Simulation summary

formula & space group & case & observed & theory & remark & theoretical smallest direct gap [eV] \\
\hline
aluminium tantalate & I$\bar{4}$m2, no. 119 & - & - & PBE0 & - & 4.740 \\
ZnSe & F-43m & on the lattice of ZnS & unstrained ZnSe (wurtzite, P63mc): band gap 2.79 eV (300 K, direct) & DFT-PBE & - & 1.808 \\
arsenous chloride & R$\bar{3}$, no. 148 & pressure: 1 GPa & - & HSE06@PBE & - & 4.619 \\
HfSi$_{3}$O$_{8}$ & C2, no. 5 & - & - & DFT-PBE & - & 5.206 \\
Y$_{2}$AlN$_{3}$ & P6$_{3}$mc, no. 186 & lattice parameters set to In$_{2}$AlN$_{3}$ values & - & DFT-r2SCAN & - & 3.140 \\
Li2S & P42/mnm & - & - & PBE0@PBE & - & 4.455 \\
MgZn$_{2}$S$_{3}$ & P3m1, no. 156 & +1% (0001) biaxial strain & - & PBE0 & - & 4.395 \\
MoSSe & P$\bar{3}$m1, no. 164 & - & - & r2SCAN+rVV10 & - & 1.700 \\
monoclinic tungstic oxide & P2$_{1}$/c, no. 14 & +1.6% uniaxial deformation along [001], cell otherwise fixed & unstrained WO3 (P21/c): smallest direct gap 3.5 eV (direct optical gap, photoelectrochemical) & HSE06@PBE & doubtful: a control may not isolate what it is meant to, or may not be quite as described & 2.738 \\
sodium tetrasulfide & I$\bar{4}$2d, no. 122 & - & - & RPBE+D3 & - & 2.106 \\
rubidium iodide & Pm$\bar{3}$m, no. 221 & lattice parameters set to CsI values & unstrained RbI (rocksalt, Fm-3m): band gap 6.1 eV & HSEsol & - & 4.152 \\
CuPt-ordered Ga$_{2}$PAs & - & lattice parameters set to Al$_{2}$PAs values & GaP0.5As0.5 (alloy, F-43m): smallest direct gap 2.04 eV (polycrystal, 1e+17 carriers per cm³, 300 K, electroreflectance) & HSEsol & - & 1.540 \\